First-principles data

crystal, symmetry, system, functional, remark, result, experiment
InAl₃O₆, R3, "tin dopant on an indium site, 1 in every 4 substituted", DFT (PBEsol), -, net spin moment of the cell 0.924 μB; largest spin moment on one atom 0.311 μB, -
In2Ga3N2As3, Imm2, "(100) surface, 5.8 Å film", DFT (PBE), -, surface energy 0.62 J/m2, -
CdHgSSe, R3m, "(11-20) facet, film thickness 6.4 Å", PBE+D3, -, electron affinity 4.27 eV, -
W₂MoSi₆, C222, "vanadium dopant on a molybdenum site, 1 in every 4 substituted", revTPSS, doubtful: it includes the strain energy of another functional's geometry, substitution energy -0.28 eV, -
YCuAs₂, P4/nmm, "(100) facet, film thickness 3.9 Å", vdW-DF, doubtful: it includes the strain energy of another functional's geometry, surface energy 0.95 J/m2, -
InGa2AlP4, P-4m2, "O substituting for P (next to 2 Al and 2 Ga), 1 in 16", DFT (PBEsol), -, substitution energy -1.36 eV, -
CsI₃, Pnma, "tellurium dopant on an iodine site (4-fold site), Te doping level: 8.33%", PBE+D3(BJ), -, calculated widest gap near the Fermi level 0.985 eV; calculated gap between filled and empty levels 0.017 eV, undoped CsI3 (Pnma): band gap = 1.79 eV (single crystal)
karrooite (MgTi₂O₅), Cmcm, "(001) facet, film thickness 14.8 Å", SevenNet-l3i5+D3(BJ) (machine-learned potential), -, surface energy 1.41 J/m2, -
MoNbS4, -, sheet, r2SCAN meta-GGA, -, work function 6.18 eV, -
GeO2, I41/amd, -, MACE-MPA-0 (machine-learned potential), -, volume 21.4 Å³/atom, GeO2 (P42/mnm): volume = 9.20 Å³/atom (diffraction)
B2 PdIn, -, -, DFT (PBEsol), -, lattice constant a 3.249 Å; density 10.71 g/cm³; mean distance to the nearest neighbour 2.814 Å; shortest distance between two atoms 2.814 Å, a = 3.246 Å (CsCl type)
Sn₂GeSi, P3m1, -, DFT (PBE), -, density of states within about 0.4 eV of the Fermi level 0.138 states/eV per atom, -
CdZnSe₂, P3m1, "neutral vacant cadmium site (site 1 of 2), 32-atom supercell, elemental reference states", RPBE, doubtful: it includes the strain energy of another functional's geometry, defect formation energy 1.88 eV, -
Hf₅ZrN₆, C2/m, -, DFT (PBEsol), -, lattice constant a 5.513 Å; lattice constant b 9.554 Å; lattice constant c 5.510 Å, -
CsCl-type IrAl, -, "gallium dopant on an aluminum site, 1 in every 16 substituted", DFT-LDA, doubtful: it includes the strain energy of another functional's geometry, substitution energy 1.12 eV, -
Se, Pm-3m, -, DFT (PBEsol), -, volume 21.6 Å³/atom, Se (P21/c): volume = 30.13 Å³/atom (diffraction)
PtInAl, F-43m, -, DFT (PBE), -, density of states within about 0.2 eV of the Fermi level 0.390 states/eV per atom; mean Fermi velocity 10.69 10⁵ m/s, -
Mg3HgTe4, P-43m, -, RPBE, -, energy of formation -0.76 eV/atom, -
NaBa3Ru2O9, P63/mmc, "La substituting for Ba (site 1 of 2), 1 in 6", DFT (PBE), not the ground state, net spin moment of the cell 7 μB; largest spin moment on one atom 0.955 μB, -
W₂S₃Se, P-3m1, "antimony dopant on a selenium site, 1 in every 6 substituted", PBE+D3(BJ), "doubtful: the moment doesn't fit the electron count, so bands are partly filled on this k-mesh", net spin moment of the cell 0.766 μB; largest spin moment on one atom 0.107 μB, -
cubic BaZrO₃, -, -, DFT (PBE), -, lattice constant a 4.228 Å; density 6.075 g/cm³; mean distance to the nearest neighbour 2.289 Å; mean distance from Ba to its 12 nearest neighbours 2.990 Å, "a = 4.193 Å (cubic perovskite), density = 6.26 g/cm³ (cubic, theoretical density)"
Ni₃O₄, I4₁/amd, "fluorine dopant on an oxygen site, 1 in every 16 substituted", DFT (PBEsol), doubtful, density of states within about 0.4 eV of the Fermi level 0.514 states/eV per atom; spin polarisation near the Fermi level 73.73 %; net spin moment of the cell 0.993 μB; largest spin moment on one atom 1.126 μB, -
ScSbSe₂Te, R3m, "sheet, 1-layer slab", HSE06 hybrid DFT, -, calculated smallest direct gap 0.960 eV, -
high-pressure rhombohedral KO₃Cl, -, "(11-20) facet, film thickness 11.4 Å", DFT (PBEsol), -, ionization energy 6.49 eV, -
Nb₂SSe₃, P3m1, "nitrogen dopant on a sulfur site, 1 in every 4 substituted", PBE+D2, doubtful, density of states within about 0.4 eV of the Fermi level 0.664 states/eV per atom, -
zinc-blende AlP, F-43m, "Se substituting for P, 1 in 27", DFT (PBE), -, lattice constant a 5.516 Å; mean distance from the doped site to its 4 nearest neighbours 2.541 Å; change in volume per atom 0.175 %, -
2H-Au, -, "(0001) facet, film thickness 7.3 Å", DFT (PBE), -, work function 5.26 eV, Au (phase not stated): work function = 5.1 eV (clean surface in vacuum)
Ir2PtPdSi4, Pm, "neutral Pd interstitial, 32-atom cell", DFT (PBEsol), -, density of states within about 0.4 eV of the Fermi level 0.191 states/eV per atom, -
Ba₂ZrRuO₆, P4/mmm, "calcium dopant on a barium site, 1 in every 8 substituted", HSEsol, -, net spin moment of the cell 8.197 μB; largest spin moment on one atom 1.171 μB, -
In₃Ga₂AlAs₆, P-4m2, "silicon dopant on an arsenic site (site 2 of 3), 1 in every 12 substituted", DFT-LDA, -, substitution energy 1.37 eV, -
Hf₂TiN₃, Immm, -, DFT (PBEsol), -, mean distance from Ti to its 6 nearest neighbours 2.198 Å, -
LiAg₃, I4/mmm, "nickel dopant on a silver site (site 1 of 2), Ni doping level: 16.7%", WC, -, density of states within about 0.4 eV of the Fermi level 0.366 states/eV per atom, -